Calculations on MgHg2Cd2Se5 in C2 with r2SCAN+rVV10 yield a shear modulus of 14 GPa and a modulus of elasticity of 39 GPa.
With r2SCAN+rVV10, we obtain for the nickel tin chloride NiSnCl<sub>6</sub> in P-31c a ΔE<sub>f</sub> of -1.20 eV/atom.
Calculations on ZrFe<sub>3</sub> intermetallic in R-3m with r²SCAN yield a largest atomic magnetic moment of 2.63 Bohr magnetons, a saturation magnetization of 1.22 T, a magnitude of the spin polarisation of the Fermi-level density of states of 15 % and an energetic preference for ferromagnetism over the lowest-lying alternative ordering of 79 meV per magnetic atom.
Calculations on the (10-17) surface plane of neodymium holmium zirconium oxide Nd<sub>3</sub>HoZr<sub>4</sub>O<sub>14</sub> in R-3m with r²SCAN yield an E<sub>surf</sub> of 1.31 J m⁻².
Calculations on the As1 Te3 Y4 (201) surface in Cmmm with r²SCAN yield a WF of 2.99 eV.
With r²SCAN, we obtain for the (011) surface of K2Hf2O5 in Pnna a valence band maximum below the vacuum level of 3.36 eV.
With r²SCAN, we obtain for Ta3C in R-3m a mass density of 15.32 g/cm3, a ΔE vs. competing phases of 98 meV per atom, a cohesive energy per atom of 8.25 eV/atom and an electronic density of states at the Fermi level N(E<sub>F</sub>) of 0.44 per eV per atom.
Calculations on Pd8TcSe15 in P1, #1 with r2SCAN+rVV10 yield a shear modulus of 20 GPa and a modulus of elasticity of 52 GPa.
In experiments on CuNbO3 (C2/m), the smallest direct gap is 2.09 eV (powder, diffuse reflectance). Calculations on CuNbO3 in C2/m with GGA-PBEsol yield a theoretical minimum vertical gap between the valence and conduction bands of 1.15 eV.
Calculations on rhombohedral CuScO<sub>2</sub> with r²SCAN yield a ΔE<sub>f</sub> of -2.59 eV/atom.
Calculations on PdZnIn intermetallic in Cmcm with r2SCAN+rVV10 yield an atomic volume of 17.0 Å³ per atom.
With r²SCAN, we obtain for the calcium manganese nitride Ca<sub>2</sub>MnN<sub>3</sub> in Cmce an atomic volume of 13.5 Å³ per atom.
Calculations on Fe1 Li4 Nb1 O12 W2 in P1 with r²SCAN yield a magnetic moment per atom of 0.00 μB/atom.
With r²SCAN, we obtain for a neutral N monovacancy in Ge1 Mg2 N4 Si1 in Pc a total magnetic moment change ΔM upon vacancy formation of 1 Bohr magnetons.
Calculations on the strontium nickel silicide SrNi<sub>2</sub>Si in Pmmn with r²SCAN yield an atomic volume of 18.4 Å³ per atom.
With r2SCAN+U+rVV10, we obtain for Cr5(PO4)4 in P-1 a shear modulus of 48 GPa and a modulus of elasticity of 122 GPa.
With r²SCAN, we obtain for the (011) surface plane of barium terbium silver telluride BaTbAgTe<sub>3</sub> in Cmcm an E<sub>surf</sub> of 0.37 J m⁻².
With r²SCAN, we obtain for the potassium sodium iron oxide K<sub>2</sub>NaFeO<sub>3</sub> in P-1 an atomic volume of 15.9 Å³ per atom.
With r²SCAN, we obtain for the (32-51) surface plane of W<sub>6</sub>Mo intermetallic in R-3 a WF of 4.41 eV.
Calculations on the lutetium tin oxide Lu<sub>2</sub>Sn<sub>2</sub>O<sub>7</sub> in Fd-3m with r²SCAN (remark: no self-trapped carrier was found) yield a stabilization energy due to electron self-trapping of 0.00 eV and a self-trapping energy of a metal- or metalloid-centered electron polaron of 0.00 eV.
Calculations on the scandium nickel boride ScNi<sub>12</sub>B<sub>6</sub> in Cmc2<sub>1</sub> with GGA-PBEsol yield a ΔE<sub>f</sub> of -0.40 eV/atom.
Experiment gives Ba4TiP4 (P-43n) a volume of 31.70 Å³/atom (diffraction). Calculations on the barium titanium phosphide Ba<sub>4</sub>TiP<sub>4</sub> in P-43n with r2SCAN+rVV10 yield an atomic volume of 31.7 Å³ per atom.
Calculations on the antiperovskite Y<sub>3</sub>AlC (221) surface with r2SCAN+rVV10 yield an E<sub>surf</sub> of 1.65 J m⁻².
Calculations on the B6 Co21 Ge2 (111) surface in Fm-3m with the study of adsorption in BEEF-vdW (on RPBE's structures) yield a σ<sub>BEEF</sub>-vdW(ΔE<sub>ads</sub>(H)) of 0.09 eV, a σ<sub>BEEF</sub>-vdW(ΔE<sub>ads</sub>(S)) of 0.29 eV and a spread of the difference between the H* and S* binding energies across the BEEF-vdW ensemble of 0.22 eV.
With r²SCAN, we obtain for the Cd2 N4 Si1 Sn1 (230) surface in Pmn2<sub>1</sub> an E<sub>surf</sub> of 1.43 J m⁻².
With r²SCAN, we obtain for HfNiRh<sub>2</sub> intermetallic in P4/mmm a bulk elastic modulus of 215 GPa.
With r²SCAN, we obtain for ErNi2Ge2 in I4/mmm (remark: 4f levels left out) a theoretical bandgap energy of 0.00 eV.
With band alignment in G0W0 (on r2SCAN's bands), we obtain for the (100) surface of Ca3ZrO5 in I4/mcm (remark: a learned potential puts a cut that couldn't be used 0.19 J/m² lower; the crystal distorts in a learned potential) an E<sub>vac</sub> − E<sub>VBM</sub> (G0W0, lowest-energy surface) of 3.99 eV and a one-shot GW electron affinity at the most stable facet of -0.60 eV.
Calculations on the (0001) surface of FeNiCuGe2 in P3m1 with r²SCAN yield an E<sub>surf</sub> of 1.08 J m⁻².
With r²SCAN, we obtain for the strontium silicide Sr<sub>3</sub>Si<sub>4</sub> in Immm a mass density of 3.49 g/cm3, a ΔE vs. competing phases of 14 meV per atom, a cohesive energy per atom of 3.92 eV/atom and an electronic density of states at the Fermi level N(E<sub>F</sub>) of 0.52 per eV per atom.
Calculations on a C interstitial defect in I1 Pb2 Sb1 in R-3m with the study of a defect (r2SCAN+rVV10, against HSE06's band edges) yield a mid-gap defect formation energy in the most favourable chemical-potential limit of 3.37 eV and a ΔE<sub>f</sub> of the interstitial (E<sub>F</sub> at mid-gap, μ of the pure element) of 3.37 eV.
With r2SCAN+rVV10, we obtain for the (01-12) TmAgTe2 surface in P3m1, #156 an E<sub>surf</sub> of 0.44 J m⁻².